[DFT (PBE)] ordered In0.5Ga0.5N(11-20) surface [No. 156], 10.2 Å film: valence band maximum below the vacuum level = 5.39 eV
[DFT (PBEsol)] 4H-Ge [P63/mmc], (0001) surface, 19.7 Å film, hydrogen-capped: valence band maximum below the vacuum level = 4.23 eV
[PBE0@PBE] GaS, sheet: valence band maximum below the vacuum level = 7.09 eV
[LAK] B1 lithium hydride(110) surface, 5.6 Å film: valence band maximum below the vacuum level = 4.79 eV
[PBE+D3] orthorhombic tridymite (silica) [No. 20], (110)-oriented surface, 13.2 Å film: valence band maximum below the vacuum level = 6.46 eV; vs expt.: SiO2 (amorphous): ionisation energy 9.4 eV
[DFT-LDA] CdS [P63/mmc], (10-10) surface, 9.9 Å film: valence band maximum below the vacuum level = 5.88 eV; vs expt.: CdS (P63mc): ionisation energy 7.26 eV (photoemission)
[HSE06@PBE] Mg2BrCl3, sheet (remark: doubtful): valence band maximum below the vacuum level = 7.49 eV
[DFT (PBE)] orthorhombic germanium selenide, freestanding sheet, 2 layers: valence band maximum below the vacuum level = 4.46 eV; vs expt.: GeSe (orthorhombic layered, Pnma): ionisation energy 5.48 eV (XPS)
[optB88-vdW] WMoO6 [Pm], sheet, 2 layers (remark: doubtful): valence band maximum below the vacuum level = 8.81 eV
[HSE06@PBE] AlGaInAs3, (100) surface slab, about 8 Å thick ({100} on the underlying tetragonal axes): valence band maximum below the vacuum level = 5.36 eV
[WC] Li4NH (lithium nitride hydride) [No. 88], (001)-oriented surface, 12.3 Å film: valence band maximum below the vacuum level = 2.39 eV
[DFT-LDA] zinc-blende ZnS [F-43m], (110) surface, 3.8 Å film: valence band maximum below the vacuum level = 6.12 eV; vs expt.: ionisation energy 7.5 eV ((110) face, photoemission)
[DFT (PBE)] monoclinic AlNbO4 [C2/m], (001) surface, 18.7 Å film: valence band maximum below the vacuum level = 6.84 eV
[RPBE] AuSbTe2(11-20) surface [No. 160], 4.1 Å film: valence band maximum below the vacuum level = 3.88 eV
[DFT (PBE)] Ca2VN3 [C2/c], (001) surface, 17.2 Å film: valence band maximum below the vacuum level = 4.53 eV
[PBE+D3] CsICl2 (cesium dichloroiodide) [No. 166], (11-20)-oriented surface, 12.0 Å film: valence band maximum below the vacuum level = 5.71 eV